Computed values

Q: What does rMS-RPBEl give for Ba4SeTe3 (Pm-3m, #221)?
A: The volume is 43.5 Å³ per atom.

Task: estimate the LDA result for AlGa4InP4Sb2 (P1, #1) (remark: doubtful: it includes the strain energy of another functional's geometry).
Answer: energy of mixing from InGa2P2Sb and AlGa2P2Sb in the Cm structure 1.732 meV/atom

Task: estimate the PBEsol+D3(BJ) result for Ag2In (Immm, #71) (remark: doubtful: it includes the strain energy of another functional's geometry).
Answer: formation energy -0.04 eV per atom

Task: estimate the r2SCAN result for K4SiGeP4 (I222).
Answer: calculated smallest direct gap 1.742 eV

Q: What does HSE06 give for magnesium selenate (MgSeO4) (Cmcm, #63)?
A: The calculated smallest direct gap is 5.424 eV.

Task: estimate the GFN1-xTB (tight binding) result for As2Ga3InP2 (R3m, #160) ([0001]–[1-100] shear strain: +2.25%).
Answer: energy relative to the unstrained cell 1.022 meV/atom and shear stress 0.621 GPa

Experimentally, unstrained BP (zinc blende, F-43m) has a highest zone-centre phonon of 794 cm⁻¹ (300 K, Raman scattering).
Q: What does r2SCAN give for wurtzite boron phosphide (uniaxial [11-20] strain of +3%) (remark: without LO-TO splitting)?
A: The highest zone-center phonon frequency is 806 cm⁻¹.

Task: estimate the MACE-MPA-0 (machine-learned potential) result for Ti3WIr2 (P4/mmm) (remark: doubtful: the cell is unstable against strain in DFT).
Answer: shear modulus (Hill average) 64.94 GPa, Young's modulus (Hill average) 176.3 GPa, elastic constant C11 248.8 GPa, elastic constant C12 185.9 GPa, elastic constant C13 164.9 GPa and elastic constant C33 329.3 GPa

Task: estimate the PBEsol result for Rh2TiV3 (P4mm, #99).
Answer: bulk modulus 218 GPa

Experimentally, unstrained ZrN (Fm-3m) has a volume of 11.99 Å³/atom (diffraction).
Q: What does LDA give for rock-salt zirconium nitride (biaxially strained by +3% in the (111) plane)?
A: The volume is 12.0 Å³ per atom.

Q: What does PBEsol give for LaOScTe2 (P4/nmm, #129)?
A: The formation energy is -2.08 eV per atom.

Task: estimate the PBEsol result for AsNiTa (P-62m, #189).
Answer: volume 13.9 Å³ per atom

Task: estimate the PBEsol result for CNNb2Ta2 (P-3m1, #164).
Answer: elastic constant C33 460.6 GPa, elastic constant C44 113.6 GPa, Drude plasma energy (mean over directions) 4.968 eV, Drude plasma energy (in the basal plane) 4.753 eV, Drude plasma energy (along c) 5.371 eV and resistivity times mean free path, ρλ (mean over directions) 11.55 10⁻¹⁶ Ω m²

Task: estimate the optB86b-vdW result for ClH2HgN (Pmma, #51) (uniaxial [010] strain of -0.5%).
Answer: calculated smallest direct gap 2.660 eV

Q: What does r2SCAN give for barium molybdate (BaMoO4) (I41/amd, #141)?
A: The mean electron effective mass is 1.12 electron masses.

Q: What does PET-OMat-S (machine-learned potential) give for LuNaSe2 (R-3m, #166) (remark: without LO-TO splitting)?
A: The highest zone-center phonon frequency is 183 cm⁻¹.

Q: What does HISS give for strontium zirconate (SrZrO3) (Imma, #74)?
A: The calculated smallest direct gap is 6.150 eV.

Q: What does PBEsol give for Cd7MgS8 (P3m1, #156) (remark: without LO-TO splitting)?
A: The highest zone-center phonon frequency is 332 cm⁻¹.

In the lab, BaO (rock salt, Fm-3m) shows a density of 6.001 g/cm³ (296 K, X-ray density).
Task: estimate the r2SCAN result for barium oxide (BaO) (P63mc, #186).
Answer: lattice constant a 4.469 Å, lattice constant c 11.29 Å, density 5.217 g/cm³, mean distance to the nearest neighbour 2.562 Å and shortest distance from Ba to another atom 2.537 Å

Q: What does r2SCAN give for MgNiO2 (P4/mmm, #123)?
A: The formation energy is -2.04 eV per atom.

Q: What does PET-MAD-S 1.6 (machine-learned potential) give for Tl3BiSe4 (I4/mmm)?
A: The lowest optical phonon at the zone centre (negative if imaginary) is -67.95 cm⁻¹.

Task: estimate the MS2 result for O7Si2SrZr (C2, #5) (remark: doubtful: it includes the strain energy of another functional's geometry).
Answer: formation energy -3.22 eV per atom

Q: What does MACE-MPA-0 (machine-learned potential) give for GeHf4Ni (I422, #97) (remark: without LO-TO splitting)?
A: The highest zone-center phonon frequency is 202 cm⁻¹.

As measured, unstrained CoPt (P4/mmm) has a volume of 13.34 Å³/atom (diffraction).
Q: What does PBEsol give for L10 CoPt (P4/mmm) (-1% uniaxial strain along [001])?
A: The volume is 12.9 Å³ per atom.